Experimentally, FeAl2 (P-1) has a formation enthalpy of -81.46 kJ/mol, or -0.2814 eV/atom (298 K). We ran MACE-MPA-0 (machine-learned potential) on FeAl2 (Pmmm) and found that its formation energy is -0.31 eV/atom.
When FeTi2S4 (C2/m) (+3% biaxial strain in the (001) plane, other dimensions held) is calculated with PBEsol, the mean distance to the nearest neighbour is 2.328 Å, the shortest distance from S to its first shell of neighbours is 2.262 Å and the longest distance from S to its first shell of neighbours is 2.491 Å.
When ordered EuS0.5Te0.5 (R-3m) is calculated with PBEsol (remark: doubtful), the density of states within about 0.2 eV of the Fermi level is 0.759 states/eV per atom and the spin polarisation near the Fermi level is 83.11 %.
When ordered Cd0.5Zn0.5Te0.25Se0.75 (Fmm2) is calculated with LDA, the volume is 25.9 Å³/atom.
When Mg14SnSb (Amm2) ((001) plane strained biaxially by -1.2%) is calculated with PBEsol, the calculated band gap is 0.00 eV.
When HfS2 (P-3m1) is measured, the highest zone-centre phonon is 337.4 cm⁻¹ (1T, single crystal, 300 K, Raman scattering). When CdI2-type hafnium disulphide is calculated with PBE+D3(BJ) (remark: without LO-TO splitting), the highest zone-center phonon is 331 cm-1.
We ran PW91 on HfSnSe4 (P4/mmm) and found that its density of states within about 0.2 eV of the Fermi level is 0.573 states/eV per atom.
We ran PBE on Tm2Mn2In (P4/mbm) and found that its lattice constant a is 7.261 Å and its lattice constant c is 3.999 Å.